LiAg3Cl2Br2 [P4mm, tetragonal] (uniaxial strain ε = +1% along [100]) was studied in PET-OMAD-S (machine-learned potential), where its volume equals 21.2 Å³ per atom. Within MACE-MPA-0 (machine-learned potential), AgTiS2 [C2/m] is found to have a volume of 19.5 Å³ per atom. Within PET-MAD-S 1.6 (machine-learned potential), rutile GeO2 [P42/mnm] (at 9 GPa) is found to have a volume of 9.0 Å³ per atom. When GeO2 (P42/mnm) at ambient pressure is measured, the volume is 9.22 Å³/atom (diffraction). stannite-type Cu2CdSnTe4 was studied in PBEsol, where its volume equals 29.5 Å³ per atom.